Within SevenNet-l3i5 (machine-learned potential), In2PAs in R3m is found to have a volume of 28.0 Å³ per atom.
ordered Hg₀.₅Zn₀.₅O in Cmmm (uniaxially strained by +3.6% along [100]) was studied in DFT (LDA), where its energy relative to the unstrained cell equals 3.643 meV/atom and its uniaxial stress, positive in tension equals 2.406 GPa.
Within PBE+D3(BJ), Pt2S2SeTe in Cm (-2% uniaxial strain along [010]) is found to have a lattice constant a of 11.70 Å, a lattice constant b of 3.673 Å, a lattice constant c of 11.89 Å, a density of 9.317 g/cm³, a mean distance to the nearest neighbour of 2.470 Å and a shortest distance from S to its first shell of neighbours of 2.393 Å.
PbRhAs₂ in R3m (under an applied pressure of 4 GPa) was studied in DFT-PBE (remark: doubtful: it relaxed to a cell whose proportions differ from the given one's by over 8%), where its volume equals 25.3 Å³ per atom.
Within PBE+U, Sr2PrCr3O8 in P4/mmm is found to have a lattice constant a of 3.949 Å and a lattice constant c of 11.80 Å.
Within HSE03, HfTiS4 in P2/m (remark: doubtful: the step to a band edge, which was taken from another method's bands, may not hold here) is found to have a calculated band gap of 0.66 eV.
Al₂Nb in P6/mmm (keeping the Al₂Mo lattice) was studied in SevenNet-l3i5 (machine-learned potential) (remark: without LO-TO splitting), where its highest zone-center phonon equals 437 cm⁻¹.
Within PET-MAD-S 1.6 (machine-learned potential), zinc-blende GaN in F-43m (biaxially strained by +2% in the (001) plane) is found to have a volume of 11.6 Å³ per atom. Experiment gives unstrained GaN (P63mc) a volume of 11.52 Å³/atom (diffraction).
Within DFT-PBEsol, Na₃Li₃CdBr₈ in C2/m (biaxially strained by -0.75% in the (100) plane) is found to have a lattice constant a of 11.38 Å, a lattice constant b of 11.31 Å, a lattice constant c of 7.915 Å, a density of 3.815 g/cm³, a mean distance to the nearest neighbour of 2.784 Å and a shortest distance from Li to its first shell of neighbours of 2.741 Å.
Within SCAN, a two-dimensional (2D) nanosheet of HfNbSe₄ (+1% in-plane uniaxial strain perpendicular to the shortest lattice vector) is found to have a work function of 5.07 eV.
Within MACE-MPA-0 (machine-learned potential), La₂ScGaO₆ in P2₁/c (keeping the La₂ScInO₆ lattice) is found to have a shear modulus (Hill average) of 53.48 GPa and a Young's modulus (Hill average) of 136.5 GPa.
Within DFT-HSE06, ordered KTa₀.₅Nb₀.₅O₃ in Fm-3m (biaxially strained by -2.4% in the (001) plane) is found to have a calculated band gap of 3.15 eV. Experimentally, unstrained KTa0.5Nb0.5O3 (alloy) has a band gap of 3.6 eV.
Within DFT (LDA), PbSnSb2 in R3m is found to have a volume of 29.0 Å³ per atom.
YNbFe₄ in F-43m was studied in DFT (LDA) (remark: doubtful: it includes the strain energy of another functional's geometry), where its formation energy equals -0.09 eV per atom.
Ca₃SnSe₄ in Pmmm was studied in DFT-r2SCAN, where its volume equals 26.7 Å³ per atom.
Hf₃WC₄ in Pm-3m was studied in DFT (LDA), where its density of states within about 0.2 eV of the Fermi level equals 0.298 states/eV per atom.
Within r2SCAN+rVV10, Ga₃B₃N₅As in P3m1 (biaxially strained by +0.75% in the (0001) plane) is found to have a lattice constant a of 2.828 Å, a lattice constant c of 17.71 Å, a density of 5.234 g/cm³, a mean distance to the nearest neighbour of 1.721 Å, a shortest distance from N to its first shell of neighbours of 1.505 Å and a longest distance from N to its first shell of neighbours of 1.720 Å.
ScVC₂ in R-3m (biaxially strained by +2.4% in the (10-10) plane) was studied in DFT-PBE, where its volume equals 10.8 Å³ per atom.
Within DFT-r2SCAN, In₃Na₅O₄ in Pmm2 (uniaxially strained by +1% along [010]) is found to have a lattice constant a of 3.488 Å, a lattice constant b of 7.682 Å, a lattice constant c of 8.007 Å, a density of 4.051 g/cm³, a mean distance to the nearest neighbour of 2.244 Å and a shortest distance from In to its first shell of neighbours of 2.136 Å.
Within DFT-PBE, MgZn₅S₅Te in P3m1 is found to have a formation energy of -0.75 eV per atom.
Within LAK, Ba₃HfPb₂O₉ in P4/mmm (remark: doubtful: the gap is so narrow that the bands may be crossed or inverted) is found to have a calculated smallest direct gap of 0.367 eV.
Within DFT-PBEsol, Rb₃Ge₃Br₂ClI₆ in Cm (biaxially strained by -1.5% in the (001) plane) is found to have an electron effective mass of 0.14 electron masses.
Within DFT-PBEsol, ordered Ta₁.₅Nb₀.₅O₅ in P4mm is found to have a hole mass (harmonic mean over directions) of 1.516 m_e.
Ga₂NP in P3m1 (keeping the Al₂NP lattice) was studied in PET-OMat-S (machine-learned potential), where its lowest optical phonon at the zone centre (negative if imaginary) equals 85.92 cm⁻¹.